[PET-OMAD-S (machine-learned potential)] AlGa (space group R3̄m): lowest Γ-point phonon frequency excluding acoustic modes (imaginary reported as negative) = 95.82 cm⁻¹
[DFT (LDA)] Ga3AlP4 (space group P3m1): calculated band gap = 1.3 eV
[DFT (LDA)] Co₃TaTi₂ (space group P4/mmm): formation energy per atom = -0.4 eV atom⁻¹
[DFT-PBEsol] TiPtNi2Si4 (space group Pm), +0.75% uniaxial strain along [001]: calculated band gap = 0.0 eV
[PET-OMAD-S (machine-learned potential)] SiSn (space group R3̄m) (remark: without LO-TO splitting): maximum zone-center phonon frequency (no LO-TO splitting) = 433 cm⁻¹
[DFT-PBEsol] InSc2N3 (space group Cmcm): ρ_calc = 4.998 g/cm³, average distance from each atom to its closest neighbor = 2.134 Å, length of lattice vector a = 11.21 Å, cell parameter along the b axis = 6.451 Å, c lattice constant = 4.536 Å, average distance from the Sc site to its 4 nearest neighbors = 2.161 Å
[DFT-PBE] In₄Ag (space group P6̄m2) (remark: doubtful): density of states N(E) averaged over approximately E_F ± 0.2 eV = 0.341 states/eV per atom
[DFT-PBEsol] Mn3PtN (space group P-4m2), -2.4% biaxial strain in the (001) plane: magnetic moment per atom = 0.0 μB/atom
[Stillinger-Weber (force field)] HgCd₄Se₅ (space group I4̄m2) (remark: without LO-TO splitting): maximum zone-center phonon frequency (no LO-TO splitting) = 257 cm⁻¹
[DFT-PBE] C (space group Fd3̄m), ε = +4.5% along [001], all other strain components zero: calculated smallest valence-to-conduction band gap at the same k-point = 5.069 eV; vs experiment: unstrained C (Fd-3m): smallest direct gap 7.3 eV (ultraviolet reflectance with Kramers-Kronig analysis)
[DFT-HSE06] AlInP₂ (space group P4̄m2): calculated band gap = 2.3 eV; vs experiment: Al0.5In0.5P (alloy, F-43m): smallest direct gap 2.69 eV (film, 5 K)
[DFT (LDA)] wurtzite GaN (space group P63mc), +2.4% biaxial strain in the (10-10) plane (remark: without LO-TO splitting): maximum zone-center phonon frequency (no LO-TO splitting) = 680 cm⁻¹; vs experiment: unstrained GaN (P63mc): highest zone-centre phonon 692 cm⁻¹ (300 K, inelastic x-ray scattering)
[DFT-r2SCAN] Ba2FeIn2O6 (space group C2/m): magnetic moment per atom = 0.4 μB/atom
[MACE-MPA-0 (machine-learned potential)] 14H-SiC (space group P3m1), +1.6% biaxial strain in the (0001) plane: ΔE vs. the undeformed cell = 9.468 meV/atom, average in-plane normal stress (+ tensile, − compressive) = 8.759 GPa
[PBE+D3(BJ)] MoWS₃Se (space group P3m1): length of lattice vector a = 3.182 Å, c lattice constant = 24.55 Å, ρ_calc = 7.020 g/cm³, average distance from each atom to its closest neighbor = 2.426 Å, d_min(W–first shell) = 2.406 Å, distance from tungsten to the furthest atom in its first coordination sphere = 2.526 Å
[DFT-PBEsol] FeB-type NiY, +2.25% equibiaxial strain in (100): density of states N(E) averaged over approximately E_F ± 0.2 eV = 0.758 states/eV per atom, ΔE vs. the undeformed cell = 6.481 meV/atom, average in-plane normal stress (+ tensile, − compressive) = 2.332 GPa
[PET-MAD-S 1.6 (machine-learned potential)] Ga₂AsCl (space group Pmn2₁): formation energy per atom = -0.4 eV atom⁻¹
[DFT-r2SCAN] NbZrO4 (space group Pmn21): ρ_calc = 5.538 g/cm³, average distance from each atom to its closest neighbor = 2.041 Å, length of lattice vector a = 3.134 Å, cell parameter along the b axis = 9.726 Å, c lattice constant = 4.882 Å, average distance from the Nb site to its 6 nearest neighbors = 2.066 Å
[DFT-PBE] NiAs-type NiTe, -1.5% equibiaxial strain in (0001), other strain components zero (remark: doubtful): Fermi velocity averaged over the Fermi surface = 5.004 10⁵ m/s
[r²SCAN+D3(BJ)-ATM] Ru₄LaP₁₂ (space group Im3̄): average volume per atom = 15 Å³ per atom
[DFT-PBEsol] TaScMg₂ (space group Pmm2), +1% equibiaxial strain in (001): length of lattice vector a = 2.930 Å, cell parameter along the b axis = 5.328 Å, c lattice constant = 5.205 Å, ρ_calc = 5.610 g/cm³, average distance from each atom to its closest neighbor = 2.920 Å, d_min(Ta–first shell) = 2.930 Å
[MACE-MPA-0 (machine-learned potential)] YDy (space group P6̄m2): formation energy per atom = 0.0 eV atom⁻¹
[LDA (VWN)] MnS (space group P6₃/mmc): magnetic moment per atom = 0.0 μB/atom
[WC] Pb3CdSn2Te6 (space group Cmmm) (remark: doubtful): density of states N(E) averaged over approximately E_F ± 0.4 eV = 0.110 states/eV per atom